r²SCAN gives tetragonal Sr3Sc2Cu2O5S2 (space group I4/mmm, #139) a volume of 15.3 Å^3/atom. Experimentally, it has a volume of 15.42 Å³/atom (diffraction).

GFN1-xTB (tight binding) predicts that tetragonal SnSi2 (space group I4_1/amd, #141) ((001) plane strained biaxially by -2.25%) has a volume of 24.5 Å^3/atom.

PET-OMat-S (machine-learned potential) predicts that Al2In2P2AsSb (space group P1) has a formation energy from the elements of -0.31 eV per atom.

r²SCAN predicts that Cs5F4Cl (space group C2/m) (+2.25% shear strain between [100] and [010]) has a low-frequency dielectric constant of 10.1.

GGA-PBEsol gives orthorhombic Sr2PdGa3 (space group Pmm2, #25) (remark: doubtful: it relaxed to a cell whose proportions differ from the given one's by over 8%; without LO-TO splitting) a highest-frequency Γ mode without LO–TO splitting of 217 1/cm.

HSEsol predicts that tetragonal HfCuGeSi (space group P4/nmm, #129) has a volume of 15.3 Å^3/atom.

HSE12s predicts that rhombohedral ZnIn4P4S (space group R3m, #160) has a calculated smallest direct gap of 1.399 eV and an orientationally averaged effective hole mass (harmonic average) of 0.252 m_0.

r²SCAN gives rhombohedral Sr2PdZn (space group R3m, #160) a phonon resistivity ρ_ph perpendicular to c at room temperature of 12.54 μΩ-cm, a c-axis electron-phonon resistivity at room temperature of 15.87 μΩ-cm, a λ_e-ph of 0.196 and an electron mean free path λ (300 K) of 14.67 nm.